PBE+SOC gives rock-salt TlBr in Fm-3m an average volume per atom of 38 Å³ per atom. When TlBr (Pm-3m) is measured, the volume is 31.52 Å³/atom (diffraction). PBEsol predicts that tetragonal ordered Sn₀.₂₅Ge₀.₁₂₅Si₀.₆₂₅ in P4̄2m, #111 has an average volume per atom of 24 Å³ per atom.